Simulation summary

In the lab, TiSe (Pnma) shows a volume of 17.56 Å³/atom (diffraction). TiSe [Pnma] was studied in GGA-PBEsol, where its volume equals 16.8 Å³ per atom. Within GGA-PBE, a neutral P vacancy in zinc-blende InP [F-43m] (32-atom cell, P-rich) is found to have a formation energy of 2.66 eV. Measurements on Mo2SeS3 (alloy, P63/mmc) find an optical gap of 1.79 eV (1 layer, photoluminescence). Within PBE0@PBE, a nanosheet of monoclinic Mo2SeS3 [Cm] (2L) is found to have a computed band gap of 2.29 eV. A (001) film of CoPt (about 9 Å thick ({311} on the underlying cubic axes), with Ir for the outermost Pt) was studied in DFT-LDA, where its net magnetic moment equals 1.07 μB per atom. Within GGA-PBEsol, orthorhombic MgMn2O4 [Fddd] is found to have a largest spin moment on one atom of 3.483 μB. Within EAM (force field), orthorhombic TiPd2Ag [Pmmn] is found to have a shear modulus (Hill average) of 35.82 GPa and a Young's modulus (Hill average) of 99.21 GPa. Within PET-OMat-S (machine-learned potential), chalcopyrite MgSiAs2 [I-42d] is found to have a bulk modulus of 58 GPa. a chalcopyrite-type NaPN2(110) slab (10.5 Å thick film) was studied in HSE06+D3(BJ)-ATM, where its computed band gap equals 4.36 eV. A nitrogen atom occupying an oxygen lattice site (NO) in cubic Ba2MnMoO6 [Fm-3m] (x_N = 16.7%) was studied in SCAN, where its net spin moment of the cell equals 4 μB and its largest spin moment on one atom equals 3.523 μB. Within WC, a CdI2-type PdTe2(10-10) slab (17.7 Å thick film) (remark: doubtful: it includes the strain energy of another functional's geometry) is found to have a surface energy of 0.68 J/m². Within revTPSS, monoclinic SnSi3O8 [P2/m] is found to have a computed band gap of 2.91 eV. In the lab, bulk ZnS (2H, P63mc) shows a band gap of 3.91 eV (2 K, gap at Gamma). a wurtzite ZnS(10-10) slab (9.8 Å thick film) was studied in PBE0@PBE, where its computed smallest direct gap equals 4.261 eV. Cl substituting for O in Cs3CuO [P63/mmc] (1 in 6) was studied in HSE06 hybrid DFT (remark: doubtful), where its net spin moment of the cell equals 1 μB. Within GGA-PBEsol, a neutral aluminum vacancy defect (VAl) in trigonal InAlN2 [P3m1] (36-atom simulation cell) is found to have a mean outward shift of the defect site's first shell of neighbours of 0.353 Å and a largest shift of a host atom of 0.400 Å. Within TPSS, half-Heusler TiCoSb [F-43m] is found to have a computed widest gap near the Fermi level of 1.051 eV and a computed gap between filled and empty levels of 1.051 eV. tetragonal Ba4Sr [I4/m] was studied in GGA-PBEsol, where its volume equals 56.8 Å³ per atom. Within GGA-PBE, ZrVB4 [Immm] (remark: doubtful: it includes the strain energy of another functional's geometry) is found to have a formation energy of -0.78 eV per atom. A neutral zinc vacancy defect (VZn) in monoclinic Na2Zn2O3 [P21/c] (28-atom simulation cell) was studied in PBEsol+D3(BJ), where its net spin moment of the cell equals 1.973 μB and its largest spin moment on one atom equals 0.325 μB. In the lab, Pd (fcc, Fm-3m) shows a mean surface energy of 2.1 J/m². Within MEAM (force field), a hcp Pd(10-10) slab [P63/mmc] (4.7 Å thick film) is found to have a surface energy of 1.24 J/m². Within SevenNet-l3i5 (machine-learned potential), a trigonal In6As3SbP2(10-10) slab [P31m] (19.3 Å thick film) is found to have a surface energy of 0.46 J/m². A neutral tellurium vacancy defect (VTe) (site 3 of 6) in triclinic CdZn5Te6 [P1] (relative to the pure elements, supercell of 24 atoms) was studied in GGA-PBEsol, where its formation energy equals 3.13 eV. Within DFT-LDA, In substituting for Hf in HfZrS2Se2 [P3m1] (under +2.4% of biaxial strain in the (0001) plane, 25% In) (remark: doubtful) is found to have a net spin moment of the cell of 0.224 μB and a largest spin moment on one atom of 0.044 μB. Within MACE-MPA-0 (machine-learned potential), a monoclinic RuRhO4(001) slab [P21/c] (10.3 Å thick film) is found to have a surface energy of 1.25 J/m². The (11-20) surface of CuPt-ordered AlGaAs2 [R3m] (8.0 Å film) was studied in GGA-PBE, where its computed smallest direct gap equals 1.479 eV.